* trigonal Li3Nd2ErSe2S4 (space group P-3m1, #164): HSE06 hybrid DFT (remark: 4f levels left out) calculated band gap 2.3 eV
* Pt2RhO6 (space group Pnnm): r2SCAN meta-GGA calculated band gap 0.0 eV
* monoclinic RuO(SO$_4$) (space group C2/c, no. 15): HSE06 hybrid DFT calculated band gap 2.0 eV
* CoO2H (space group Pnnm): HSE06 hybrid DFT calculated band gap 3.4 eV
* NaBeP (space group P4/nmm): r2SCANh calculated band gap 2.4 eV
* trigonal beryllium aluminate (space group P$\bar{3}$m1, no. 164): HSE06 hybrid DFT calculated band gap 8.4 eV [experimental value: BeAl2O4 (Pnma): band gap = 9.0 eV (approximate value)]
* rhombohedral LaAl(BO$_3$)$_2$ (space group R$\bar{3}$, no. 148): HSE06 hybrid DFT calculated band gap 7.1 eV
* Na2(NH3)H2 (space group Cm): r2SCAN+rVV10 calculated band gap 3.5 eV
* tetragonal cesium neptunate (space group I4/mmm, no. 139): HSE06 hybrid DFT calculated band gap 3.3 eV
* tetragonal Cl4PtTl2 (space group P4/mmm, No. 123): r2SCAN meta-GGA calculated band gap 1.7 eV
* tetragonal rubidium hexafluorotantalate (space group P4$_2$/mcm, no. 132): HSE06 hybrid DFT calculated band gap 8.7 eV
* tetragonal Bi$_2$O$_2$ICl (space group P4mm, no. 99): G0W0 with spin-orbit coupling calculated band gap 2.5 eV [experimental value: Bi2O2ICl (alloy, P4/nmm): band gap = 1.86 eV (optical absorption edge)]
* tetragonal MgCoO$_2$ (space group P4/mmm, no. 123): r2SCAN+U calculated band gap 3.0 eV
* cubic TlNbF$_6$ (space group Fm$\bar{3}$m, no. 225), spin-paired calculation: r2SCAN+U calculated band gap 4.6 eV
* orthorhombic cesium oxide (space group Pnma, no. 62): r2SCAN+rVV10 calculated band gap 1.8 eV [experimental value: Cs2O (R-3m): band gap = 2.0 eV]
* tetragonal Rb$_3$ZnF$_5$ (space group P4/mmm, no. 123): HSE06 hybrid DFT calculated band gap 6.8 eV